Calculated properties

Formula  Symmetry  Case  Theory  Result  lab value
MgZnO$_2$  R$\bar{3}$m  under biaxial strain of +1% in the (0001) plane  GGA-PBE  strain component in the direction normal to (0001) -0.575 %  -
Gd$_3$InO$_6$  R$\bar{3}$  -  PBE+U  net spin moment 0.00 Bohr magnetons per atom  -
Ba$_2$TiSnO$_6$  P4/mmm  under biaxial strain of -1% in the (001) plane  GGA-PBEsol  theoretical minimum direct energy gap 2.090 eV  -
beta-tin germanium  I4$_1$/amd  -  PET-MAD-S 1.6 (machine-learned potential)  mean atomic volume 18.7 A^3/atom  Ge (Fd-3m): volume = 22.63 Å³/atom (diffraction)
tetragonal lead monoxide  -  under biaxial strain of -1% in the (001) plane  PET-OMat-S+D3(BJ) (machine-learned potential)  lowest zone-centre optic mode frequency (negative when imaginary) 82.22 cm⁻¹  -
PbSn$_9$  C2  P = 4 GPa  PBE+D3(BJ)  DOS at E$_F$ 0.410 states/eV per atom  -
HfSi$_2$O$_6$  C222  P = 8 GPa  SevenNet-0 (machine-learned potential)  mean atomic volume 16.1 A^3/atom  -
Ni$_2$Al  P$\bar{3}$m1  under biaxial strain of +2% in the (11$\bar{2}$0) plane  revTPSS  electronic DOS in a window of about ±0.2 eV centered on the Fermi energy 0.532 states/eV per atom  -
BaSr$_2$Sn$_3$O$_9$  P4/mmm  -  r²SCAN  effective mass of electrons 0.22 m_e  -
TaVCN  Pmm2  P = 4 GPa  MACE-MPA-0 (machine-learned potential)  mean atomic volume 10.0 A^3/atom  -
Cu2InGaSe4  I-4  +1.5% uniaxial strain along [001]  PET-OMat-S (machine-learned potential)  mean atomic volume 24.0 A^3/atom  -
CoNiSi$_2$  Pmc2$_1$  P = 9 GPa  GGA-PBE  theoretical energy gap 0.00 eV  -